Computed values

Ti3Hf2N4 (P-3m1) was studied in DFT (PBEsol), where its elastic constant C33 equals 431.8 GPa, its elastic constant C44 equals 100.2 GPa, its Poisson's ratio (Hill average) equals 0.274, its longitudinal speed of sound in a polycrystal equals 6.714 km/s, its transverse speed of sound in a polycrystal equals 3.748 km/s and its elastic Debye temperature equals 554.5 K.
PtSe2 (Fd-3m) was studied in r2SCAN meta-GGA (remark: without LO-TO splitting), where its highest zone-center phonon frequency equals 225 cm-1.
Within r2SCAN meta-GGA, In2Ga5AlP8 (P3m1) (remark: without LO-TO splitting) is found to have a highest zone-center phonon frequency of 454 cm-1.
Within SCAN, SrAu2In (R-3m) is found to have a density of states within about 0.2 eV of the Fermi level of 0.422 states/eV per atom and a mean Fermi velocity of 9.114 10⁵ m/s.
TiV4W (F-43m) was studied in DFT (PBEsol), where its lowest optical phonon at the zone centre (negative if imaginary) equals 158.9 cm⁻¹.
Cs6OS2 (P-3m1) was studied in r2SCAN meta-GGA, where its highest zone-centre vibration of the computed cell equals 241.7 cm⁻¹.
Within DFT (PBEsol), ordered Ga0.2Al0.8P (I-4) (+0.5% (110) biaxial strain) is found to have a lowest optical phonon at the zone centre (negative if imaginary) of 131.5 cm⁻¹, a mean electronic relative permittivity of 8.746 and a long-wavelength refractive index (mean over directions) of 2.958.
Within HSE12s, MgRhCuGa (F-43m) (on the lattice of MgRhPdGa) is found to have a computed band gap of 0.00 eV.
Within r2SCAN meta-GGA, LaYO3 (P2/m) is found to have a mean distance from La to its 7 nearest neighbours of 2.490 Å.
ZnPtRuY2 (Imm2) was studied in optB88-vdW (remark: doubtful: it includes the strain energy of another functional's geometry), where its formation energy equals -0.79 eV/atom.
antiperovskite InMn3N was studied in r2SCAN meta-GGA, where its density of states within about 0.2 eV of the Fermi level equals 0.618 states/eV per atom, its spin polarisation near the Fermi level equals -30.61 % and its largest spin moment on one atom equals 3.338 μB.
In3SbSe2 (I4/mmm) ([110] axis strained uniaxially by +0.8%) was studied in MACE-MPA-0 (machine-learned potential), where its energy relative to the unstrained cell equals 0.384 meV/atom and its uniaxial stress, positive in tension equals 0.561 GPa.
Cs2LiRhCl6 (P-3m1) was studied in r2SCAN meta-GGA (remark: doubtful), where its hole mass (harmonic mean over directions) equals 3.316 m_e.
BiNa2CsBr6 (R3) (+1.2% (0001) biaxial strain) was studied in HSE06+BSE, where its binding energy of the lowest direct exciton equals 1.271 eV, its energy of the lowest bright exciton equals 3.340 eV and its refractive index at 589 nm with excitons equals 2.137.
Within r2SCAN+SOC, Bi2V2ZrSc (I4mm) is found to have a formation energy of -0.19 eV/atom.
cuprite Cu2O (+3% (111) biaxial strain, out-of-plane dimension fixed) was studied in HSE06 hybrid DFT, where its computed smallest direct gap equals 1.868 eV. In experiments on unstrained Cu2O (cuprite, Pn-3m), the band gap is 2.17 eV.
Te2Se (R3m) was studied in rev-vdW-DF2 (remark: without LO-TO splitting), where its highest zone-center phonon frequency equals 194 cm-1.
Sr2CaI6 (P-62m) was studied in DFT-LDA (remark: doubtful), where its hole mass (harmonic mean over directions) equals 0.737 m_e.
AlPO4 (P21) (+1.2% (001) biaxial strain) was studied in SOGGA, where its energy relative to the unstrained cell equals -0.064 meV/atom and its mean in-plane stress, positive in tension equals 0.304 GPa.
Within HSE06 hybrid DFT, Sr2GeO4 (I4/mmm) (+2% (001) biaxial strain, out-of-plane dimension fixed) is found to have a computed smallest direct gap of 4.685 eV.
Within PET-OMat-S (machine-learned potential), ordered BaMg0.5Cd0.5Zn2Au2 (C2/m) (in the Ba2MgInAu4Zn4 lattice) (remark: without LO-TO splitting) is found to have a highest zone-center phonon frequency of 202 cm-1.
Within SevenNet-0 (machine-learned potential), Hf5TiMo2Ga4 (Cm) is found to have a formation energy of -0.41 eV/atom.
Zr2PbAsTe2 (P-4m2) was studied in HSE06+D3(BJ), where its lowest optical phonon at the zone centre (negative if imaginary) equals 73.97 cm⁻¹.
BaHfS3 (R-3c) was studied in DFT (PBEsol), where its volume equals 23.9 Å³/atom.